a fit to the RPA's screening (on r2SCAN's bands) run on Li3Al2H12B (No. 62) finished: screening parameter μ = 1.11 Å⁻¹
DFT (PBE) run on cubic triuranium silicide finished: magnetic moment per atom = 0.00 μB per atom
a study of an altermagnet's splitting in HSE06 (with r2SCAN's k-mesh correction) run on ScCu3Sr4O8 (No. 128) (remark: from a coarse k-mesh) finished: average altermagnetic splitting ⟨ΔE⟩ from HSE06 = 0.066 eV
r2SCAN meta-GGA run on Ni2SrO4Br (No. 11) (remark: the magnetic order is undecided) finished: magnetic moment per atom = 0.12 μB per atom
DFT (PBE) run on Gd2CoAlO6 (P21/c) finished: magnetic moment per atom = 0.00 μB per atom
r2SCAN+rVV10 run on CdBiO2I (No. 107) finished: average volume per atom = 20.4 Å^3/atom
r2SCAN meta-GGA run on Hf2PbO5 (No. 12) finished: heat of formation = -3.09 eV per atom
r2SCAN+U run on VNaK2F6 (No. 225) finished: average voltage vs. Li down to 1.5 V = 1.61 V, lithium storage capacity with a lower cutoff voltage of 1.5 V = 302 mAh/g, ΔV/V (Li half-cell, discharged to 1.5 V) = 12 %
r2SCAN meta-GGA run on CeNiC2 (Cc), no spin finished: K0 = 162 GPa
r2SCAN meta-GGA run on Pt2CoNaO6 (No. 193) finished: magnetic moment per atom = 0.00 μB per atom
r2SCAN meta-GGA run on EuSiF6 (No. 163) finished: average volume per atom = 13.7 Å^3/atom
r2SCAN meta-GGA run on 6R-calcium digermanide (No. 166) finished: magnetic moment per atom = 0.00 μB per atom
HSE06 hybrid DFT run on ThCr2Si2-type Cu2BaS2 finished: calculated direct gap Eg^dir = 1.49 eV, calculated density = 5.64 g/cc, signed distance to the hull of all other phases (positive above) = 16 meV atom⁻¹; vs observed: Cu2BaS2 (α, Pnma): band gap = 2.3 eV
r2SCAN+U run on MnF4 (manganese tetrafluoride) (No. 64) finished: heat of formation = -2.38 eV per atom; vs observed: MnF4 (phase not stated): formation enthalpy = -1108 kJ/mol, or -2.297 eV/atom (298 K)
DFT (PBE) run on K6Te5 (No. 157) finished: average volume per atom = 46.3 Å^3/atom
r2SCAN meta-GGA run on NaYF4 (sodium yttrium fluoride) (No. 123) finished: heat of formation = -3.99 eV per atom; vs observed: NaYF4 (alloy, P-6): formation enthalpy = -2311 kJ/mol (298 K, oxide melt solution calorimetry)
r2SCAN meta-GGA run on V7Ta5B8 (No. 38) finished: magnetic moment per atom = 0.00 μB per atom
HSE06 hybrid DFT run on CaS·2H2O (No. 99) finished: calculated Eg = 4.82 eV
DFT (PBEsol) run on Ga3Cr2Zr3 (No. 193) finished: average volume per atom = 16.7 Å^3/atom
r2SCAN meta-GGA run on Ba3Li (No. 221) finished: average volume per atom = 55.6 Å^3/atom
PBE force theorem, mean field run on Cr3CaCs4I12 (No. 204), transition: Curie finished: Curie temperature TC in the mean-field approximation (force theorem) = 405 K
DFT (PBE) run on Ag4GeTe3 (R-3m) finished: heat of formation = -0.03 eV per atom
r2SCAN meta-GGA run on Pb2BaF6 (No. 164) finished: average volume per atom = 18.1 Å^3/atom
r2SCAN+U run on Au2MnF8 (No. 14) finished: heat of formation = -1.71 eV per atom